Within HSE06 hybrid DFT, chalcopyrite Ga0.5Al0.5N (+2.4% (100) biaxial strain) is found to have a calculated minimum direct band gap of 3.961 eV.
In the lab, BaZrN2 (P4/nmm) at ambient pressure shows a smallest direct gap of 1.99 eV (298 K, diffuse reflectance). Within DD-PBE0, BaZrN2 (P4/nmm) (at 16 GPa) is found to have a calculated minimum direct band gap of 1.817 eV.
Within TASK, CaSnSSe (Pmm2, no. 25) is found to have a calculated minimum direct band gap of 0.219 eV.
Experiment gives GaAl2N3 (alloy, P63mc) a band gap of 4.87 eV (film, optical transmittance and reflectance). Within DD-RSH-CAM, GaAl2N3 (P4/nmm, no. 129) (+2.4% (110) biaxial strain) is found to have a calculated minimum direct band gap of 4.149 eV.